Computed values

ZrTi2Ni in Cmcm, (132) surface, no spin; r²SCAN; surface energy γ 2.20 J m⁻²
MgAg<sub>2</sub>SiSe<sub>3</sub>S in No. 8; r²SCAN; formation energy from the elements -0.64 eV/atom
quadruple perovskite Ru<sub>4</sub>Cu<sub>3</sub>SrO<sub>12</sub>; r²SCAN; B<sub>0</sub> 234 GPa
ZnNi<sub>3</sub>Y<sub>4</sub> in No. 25; r²SCAN; formation energy from the elements -0.36 eV/atom
TiGeSi in No. 43; r²SCAN; cell volume per atom 14.9 A^3/atom
Ir<sub>2</sub>Ca<sub>2</sub>Si in No. 15, compare: elements; RPBE; V<sub>0</sub> (RPBE) 21.09 A^3/atom; ΔE<sub>f</sub> (RPBE) -0.700 eV/atom [lab value: volume 20.21 Å³/atom (diffraction)]
Al<sub>2</sub>SrSe<sub>4</sub> in No. 66; r²SCAN; crystallographic density D<sub>x</sub> 4.00 g/cm3; formation energy with respect to competing phases -80 meV per atom; cohesive energy E<sub>c</sub> 4.20 eV/atom
hexagonal GaNiMn; r2SCAN+DMFT at 600 K with a fixed double counting; magnetic-ion contribution to the states at the poorer edge of the DMFT gap (0 if there is no gap or a wide band sets it) 0.00 %; DMFT lasting moment m averaged over the Mn sites 3.26 μB